First-principles data

Task: estimate the r2SCAN+D3(BJ) result for Mo₃Ti₄ in Cm, #8.
Answer: electronic DOS in a window of about ±0.2 eV centered on the Fermi energy 1.085 states/eV per atom

Task: estimate the GGA-PBEsol result for CoOsZr₂ in R-3m, #166 (remark: not the ground state).
Answer: E_form -0.41 eV/atom

Q: What does r²SCAN give for IrMo₃PtRu in Amm2, #38 (-2.4% axial strain in the [001] direction)?
A: The electronic DOS in a window of about ±0.4 eV centered on the Fermi energy is 0.764 states/eV per atom and the tension-positive uniaxial stress is -7.808 GPa.

Q: What does HSE06 give for MgBeZn4S6 in Cm (+2% uniaxial strain along [100])?
A: The calculated bandgap is 3.78 eV.

Task: estimate the GGA-PBEsol result for MnNi₂Zr in Pmmm, #47 (remark: not the ground state).
Answer: electronic DOS in a window of about ±0.4 eV centered on the Fermi energy 0.998 states/eV per atom and maximum site-projected spin moment 2.515 μ_B

Q: What does GGA-PBEsol give for Ag₃AsK₃Sb in R3m, #160 (at a pressure of 4.5 GPa)?
A: The calculated bandgap is 0.74 eV.

Q: What does r²SCAN give for Cd₄Se₅Zn in R-3m, #166?
A: The V/N is 22.2 Å3/atom.

Task: estimate the GGA-PBEsol result for Ba₂O₆SnTi in P4/mmm, #123 (ε = +1.5% along [001], all other strain components zero).
Answer: calculated bandgap 1.83 eV

Q: What does r²SCAN give for Hg7S2Te5 in R3m (at 2 GPa)?
A: The V/N is 31.5 Å3/atom.

Q: What does PET-OMat-S (machine-learned potential) give for BiCu₂In in Pmm2, #25?
A: The V/N is 20.6 Å3/atom.

Task: estimate the MGGAC result for Ge₂MgPt₄Sc in Amm2, #38.
Answer: electronic DOS in a window of about ±0.2 eV centered on the Fermi energy 0.314 states/eV per atom

Q: What does GFN1-xTB (tight binding) give for cubic InN (applied [110]–[001] shear of +4.5%)?
A: The strain energy per atom is 3.784 meV/atom and the shearing stress is 1.609 GPa.

Task: estimate the HSE06+D3 result for C₂N₄O₄S₃ in C2/c, #15 (at a pressure of 1.5 GPa).
Answer: a-axis lattice constant 13.68 Å, b lattice parameter 8.215 Å, c-axis lattice parameter 8.225 Å, crystallographic density D_x 2.171 g/cm³, mean nearest-neighbour (NN) spacing 1.369 Å and minimum first-shell distance around O 1.218 Å
Experiment gives C2N4O4S3 (C2/c) b = 8.436 Å (single crystal, 293 K, single-crystal X-ray diffraction, on the paper's own axes).

Q: What does LDA give for FeRuO4 in Imm2?
A: The calculated bandgap is 0.00 eV.

Task: estimate the r²SCAN result for AuPdTa₆ in P4/mmm, #123.
Answer: crystallographic density D_x 16.44 g/cm³, mean nearest-neighbour (NN) spacing 2.826 Å, a-axis lattice constant 3.338 Å, c-axis lattice parameter 25.18 Å and ⟨d_NN⟩ (Pd site, 14-fold coordination) 3.024 Å

Task: estimate the r²SCAN result for Al₄Nb₂Zr in I4/mmm, #139.
Answer: electronic DOS in a window of about ±0.2 eV centered on the Fermi energy 0.300 states/eV per atom

Q: What does GGA-PBEsol give for CrO in P4₂/mmc, #131 (using the CuO cell parameters)?
A: The electronic DOS in a window of about ±0.2 eV centered on the Fermi energy is 0.721 states/eV per atom, the Fermi velocity averaged over the Fermi surface is 2.468 10⁵ m/s, the spin polarization around the Fermi energy is 50.90 % and the maximum site-projected spin moment is 2.295 μ_B.

Q: What does rev-vdW-DF2 give for PS₂ in C2, #5 (remark: doubtful: it relaxed to a cell whose proportions differ from the given one's by over 8%)?
A: The V/N is 22.2 Å3/atom.

Task: estimate the r²SCAN result for V2Pd in Cmcm.
Answer: V/N 13.7 Å3/atom

Task: estimate the r2SCAN+rVV10 result for CrFCl2 in Immm (+2% biaxial strain in the (001) plane, other dimensions held).
Answer: directional harmonic mean hole mass ⟨1/m_h*⟩⁻¹ 2.044 m_e, maximum site-projected spin moment 2.923 μ_B, strain energy per atom 8.013 meV/atom and mean biaxial stress (tension positive) 3.574 GPa

Q: What does PBEsol+DMFT give for F₆InPd in P-1, #2?
A: The calculated bandgap is 1.20 eV.

Task: estimate the optB88-vdW result for CsTlNaYCl6 in F-43m.
Answer: conduction-band effective mass 0.62 m_e

Q: What does HSE06 give for Mo3Co2Ni in P-6m2 (on the lattice of Mo3Ru2Ni)?
A: The electronic DOS in a window of about ±0.2 eV centered on the Fermi energy is 0.634 states/eV per atom, the spin polarization around the Fermi energy is 12.12 % and the maximum site-projected spin moment is 2.051 μ_B.

Q: What does HSE06 give for BaPb₄Te₅ in Immm, #71?
A: The calculated minimum direct energy gap is 1.710 eV.